Within SevenNet-0 (machine-learned potential), Sc₂GaAlO₆ (space group R3̄, No. 148) is found to have a volume per atom of 10.5 Å^3/atom.
Ag₂Cu (space group P4/nmm, No. 129) was studied in DFT (PBEsol), where its volume per atom equals 14.9 Å^3/atom.
Within r2SCAN+rVV10, Nb₂Pt (space group P4/nmm, No. 129) is found to have a volume per atom of 17.1 Å^3/atom.
TaNb₅ (space group F4̄3m, No. 216) was studied in HSE06 hybrid DFT, where its volume per atom equals 18.4 Å^3/atom.
Sn3P2Se6 (space group P-3) was studied in TM, where its volume per atom equals 26.5 Å^3/atom.
Y₂Co₃Ge (space group P6₃/mmc, No. 194) was studied in r2SCAN meta-GGA, where its volume per atom equals 15.5 Å^3/atom.
BaSnO2 (space group Pmmn) was studied in MS0, where its volume per atom equals 24.9 Å^3/atom.
Within r2SCAN meta-GGA, Ge₄Sn (space group C2/m, No. 12) is found to have a volume per atom of 25.1 Å^3/atom.
Rb₄KNaAs₂ (space group P6̄m2, No. 187) was studied in HSE06 hybrid DFT, where its volume per atom equals 38.7 Å^3/atom.
LuS₂ (space group C2/m, No. 12) was studied in MACE-MPA-0+D3(BJ) (machine-learned potential), where its volume per atom equals 21.1 Å^3/atom.
Within r2SCAN meta-GGA, potassium metatantalate (space group R3̄, No. 148) is found to have a volume per atom of 15.2 Å^3/atom. Measurements on KTaO3 (Pm-3m) find a volume of 12.69 Å³/atom (298 K, diffraction).
Within r2SCAN meta-GGA, AuAl (space group P4/nmm) is found to have a volume per atom of 16.8 Å^3/atom.
Within r2SCAN meta-GGA, Ag2ZnSnS4 (space group I-42m) is found to have a volume per atom of 22.9 Å^3/atom.
Sr₆TeSe₂I₆ (space group C2/m, No. 12) was studied in rev-vdW-DF2, where its volume per atom equals 39.5 Å^3/atom.
Within DFT (PBEsol), cooperite (platinous sulfide) is found to have a volume per atom of 18.3 Å^3/atom. Measurements on it find a volume of 18.36 Å³/atom (diffraction).
Sb₂TeSeBr₂ (space group Pm, No. 6) was studied in MACE-MPA-0+D3(BJ) (machine-learned potential), where its volume per atom equals 32.4 Å^3/atom.
Within DFT (PBEsol), YIrPtSi₂ (space group P4/nmm, No. 129) is found to have a volume per atom of 16.5 Å^3/atom.
Within rev-vdW-DF2, GaBiSe₂Te (space group P3m1, No. 156) is found to have a volume per atom of 27.2 Å^3/atom.
TaVPd₂ (space group P4mm, No. 99) was studied in DFT (PBEsol), where its volume per atom equals 15.0 Å^3/atom.
Sc₃Ru₂Ga (space group P4/mmm, No. 123) was studied in DFT (PBEsol), where its volume per atom equals 16.7 Å^3/atom.
MnNi₆Ga (space group P6̄m2, No. 187) was studied in DFT (PBEsol), where its volume per atom equals 10.9 Å^3/atom.
Ni₃Ag₆Sb₂ (space group C2/m, No. 12) was studied in PET-OMat-S (machine-learned potential), where its volume per atom equals 16.8 Å^3/atom.
Within r2SCAN meta-GGA, Ti₄ZnAlC₂ (space group Amm2, No. 38) is found to have a volume per atom of 13.8 Å^3/atom.
Within HSE06 hybrid DFT, Mg₈Ag₆AlGa (space group I4/mmm, No. 139) is found to have a volume per atom of 18.6 Å^3/atom.